compound  space group  system  method  remark  result  lab value
orthorhombic Si₂GeO₆  C222, orthorhombic  +1% (001) biaxial strain  r²SCAN  -  volume 14.6 Å³ per atom  -
GeSnO4  Cmmm  +3% uniaxial strain along [010], other dimensions held  rigid-ion Morse (force field)  -  energy relative to the unstrained cell 13.16 meV/atom; uniaxial stress, positive in tension 12.62 GPa  -
monoclinic ordered PbS₀.₉Se₀.₁  C2/m, monoclinic  ε_[001] = +1.5%, uniaxial  r2SCAN+rVV10  -  calculated smallest direct gap 0.648 eV  -
rhombohedral ordered Cd₀.₂₅Hg₀.₇₅Se₀.₁₂₅S₀.₁₂₅Te₀.₇₅  R3m, rhombohedral  -  PET-OMat-S (machine-learned potential)  -  formation energy -0.23 eV per atom  -
WIrO4  Cmmm  -  revTPSS  -  density of states within about 0.2 eV of the Fermi level 0.258 states/eV per atom  -
alpha-lithium aluminum oxide  R3̄m, rhombohedral  -1% (0001) biaxial strain  WC  without LO-TO splitting  highest zone-center phonon 736 cm⁻¹  -
monoclinic ZrWTe₄  Pc, monoclinic  -  PBE  -  formation energy -0.15 eV per atom  -
orthorhombic RuCo  Cmmm, orthorhombic  -  r²SCAN  doubtful: it relaxed to a cell whose proportions differ from the given one's by over 8%  formation energy 0.26 eV per atom  -
LaCo2B2  I4/mmm  -  MS2  -  density of states within about 0.2 eV of the Fermi level 0.414 states/eV per atom  -
rhombohedral ordered Mg₀.₅Zn₀.₅O  R3̄m, rhombohedral  -  r²SCAN  -  calculated smallest direct gap 2.713 eV  Mg0.5Zn0.5O (alloy, P63mc): band gap = 4.5 eV (film)
tetragonal SrPbF₄  P4/nmm, tetragonal  -  vdW-DF-C09  -  formation energy -3.26 eV per atom  -
WCo3  Pmmm  spins ferromagnetic  r²SCAN  -  magnetic moment 0.82 μB per atom  -
Hf2Pb3C3Sn2  R3m  -  SevenNet-l3i5 (machine-learned potential)  -  formation energy 0.95 eV per atom  -
rhombohedral InGaCuO₄  R3m, rhombohedral  ε_[112̄0] = -1.5%, uniaxial  PET-OMat-S (machine-learned potential)  -  volume 12.0 Å³ per atom  -
tetragonal hafnia  P4₂/mnm, tetragonal  using the IrO₂ cell parameters  PBEsol  -  mean distance to the nearest neighbour 1.940 Å; mean distance from the Hf site to its 6 nearest neighbours 1.977 Å  -
YAlN2  P4/mmm  -  PET-OMat-S (machine-learned potential)  -  volume 12.2 Å³ per atom  -
hexagonal tungsten mononitride  P6₃/mmc, hexagonal  -  PBEsol  -  density of states within about 0.2 eV of the Fermi level 0.309 states/eV per atom  -
cubic Hf₃SnO₈  P4̄3m, cubic  -  PBEsol  -  volume 10.9 Å³ per atom  -
hexagonal ordered Ta₀.₅Nb₀.₅MoCo₆  P6̄m2, hexagonal  +0.5% (0001) biaxial strain  PBE  -  lattice constant a 5.158 Å; lattice constant c 8.209 Å; density 10.30 g/cm³; mean distance to the nearest neighbour 2.496 Å; shortest distance from Ta to its first shell of neighbours 2.579 Å; longest distance from Ta to its first shell of neighbours 2.584 Å  -
Ba2TiSnO6  P4/mmm  at 4 GPa  PBEsol  -  calculated band gap 2.61 eV  -
orthorhombic HfNbW₂Mo₂  Imm2, orthorhombic  using the HfZrW₂Mo₂ cell parameters  r²SCAN  -  mean distance to the nearest neighbour 2.832 Å; mean distance from the Nb site to its 16 nearest neighbours 3.183 Å  -
wurtzite aluminum antimonide  -  -  r2SCAN+D4  -  lowest optical phonon at the zone centre (negative if imaginary) 51.28 cm⁻¹  -
hexagonal ordered YIn₀.₅Ga₀.₅Se₃  P6̄m2, hexagonal  2 GPa  HSE06  -  calculated smallest direct gap 0.426 eV  -
BaTiO3  Amm2  -1.5% biaxial strain in the (010) plane  GW (G0W0 from PBE)  -  calculated smallest direct gap 3.830 eV  unstrained BaTiO3 (P4mm): smallest direct gap = 3.05 eV (298 K, optical absorption)